Compound, Symmetry, Case, Method, Remark, Result, measured
TiTa5, P-6m2, -, EAM (force field), -, volume 18 Å³/atom, -
Al6MnSi2, P-62m, "(10-10) face, 5.9 Å film", r²SCAN, doubtful, spin polarisation near the Fermi level 18.11 %, -
Ga4V2Hf, I4/mmm, "(101) face, 12.0 Å film", r²SCAN+D3(BJ)-ATM+SOC, -, work function 4.7 eV, -
PtSrAs, I41md, "(110) face, 13.6 Å film", HSE, -, density of states within about 0.2 eV of the Fermi level 0.388 states/eV per atom, -
GaInSe2, P3m1, "V_Ga (q = 0) defect (site 2 of 2), 32-atom cell, from the pure elements", PET-OMat-S+D3(BJ) (machine-learned potential), -, defect formation energy 2.0 eV, -
In5As4Sb, Cm, "In_i (q = 0) defect, 30-atom cell, from the pure elements", r²SCAN+D3(BJ)-ATM, doubtful, defect formation energy 2.6 eV, -
Ag3PdLa4, Pmm2, "V_Ag (q = 0) defect (site 1 of 3), 32-atom cell", HISS, -, density of states within about 0.4 eV of the Fermi level 0.776 states/eV per atom, -
PtSn2NbS8, P2/m, "free-standing 2D crystal, 1 layer", rVV10, -, cleavage energy 0.4 J/m2, -
HfO2, P42/nmc, -, HSE, -, calculated smallest direct gap 6.413 eV, "HfO2 (monoclinic, P21/c): smallest direct gap = 5.61 eV (powder, 300 K, diffuse reflectance)"
CoNi5Cu4, P4/mmm, -, r²SCAN, -, density of states within about 0.4 eV of the Fermi level 1.031 states/eV per atom; spin polarisation near the Fermi level -51.15 %; largest spin moment on one atom 2.026 μB, -
PuGe3, Pm-3m, -, HSE, not the ground state, net moment 1.3 μB/atom, -
CuSO4, P-42c, "neutral Cu vacancy, 24-atom cell, from the pure elements", GGA-PBEsol, -, defect formation energy 1.3 eV, -
Sn3Ni2RhLa3, -, "slab cut parallel to the (10-10) plane, about 13 Å thick (on the ordered crystal's own axes), with Pr for the outermost La", GGA-PBEsol, -, mean distance to the nearest neighbour 2.760 Å; height between the outermost atoms 11.21 Å; distance from a replaced site to the nearest atom of the rest of the film 2.837 Å, -
Cu4Y3Si2, C2/m, "(001) face, 7.7 Å film", HSE, -, calculated band gap 0.0 eV, -
Cu2SiTe3, Cc, "(010) surface, 18.7 Å film", DFT-LDA, doubtful: it includes the strain energy of another functional's geometry, surface energy 0.5 J/m2, -
Al3CuPd2La3, P31m, -, GGA-PBEsol, -, lattice constant a 7.230 Å; lattice constant c 4.182 Å, -
LuLi2KSb2, P-3m1, "(11-20) face, 6.9 Å film", r²SCAN, -, ionization energy 3.7 eV, -
Zn2Cu9Ge, P4/mmm, "V_Ge (q = 0) defect, 48-atom cell, from the pure elements", HSE, doubtful: it includes the strain energy of another functional's geometry, defect formation energy 0.8 eV, -
W2SeTe3, P-6m2, "Bi_W defect (site 1 of 3), 1 in 12", r²SCAN+rVV10, "doubtful: the moment doesn't fit the electron count, so bands are partly filled on this k-mesh", net spin moment of the cell 0.694 μB; largest spin moment on one atom 0.246 μB, -
Sn2Co2Cu, Pmma, -, r²SCAN, -, density of states within about 0.4 eV of the Fermi level 0.532 states/eV per atom; spin polarisation near the Fermi level -16.42 %; largest spin moment on one atom 1.039 μB, -
Ti3InN, C2/m, "(010) surface, 4.1 Å film", r²SCAN+SOC, doubtful: it includes the strain energy of another functional's geometry, surface energy 1.7 J/m2, -
TiPo, P63/mmc, "(10-10) face, 12.9 Å film", LDA (VWN), -, density of states within about 0.2 eV of the Fermi level 1.145 states/eV per atom, -
TaPt6Ga, P4/mmm, "neutral Pt vacancy (next to 4 Ga and 8 Pt), 32-atom cell, from the pure elements", DFT-LDA, doubtful: it includes the strain energy of another functional's geometry, defect formation energy 1.6 eV, -
TiWCu, -, "(100) film, about 8 Å thick (on the ordered crystal's own axes), with Pt for the outermost Cu", r²SCAN, -, density of states within about 0.2 eV of the Fermi level 0.707 states/eV per atom, -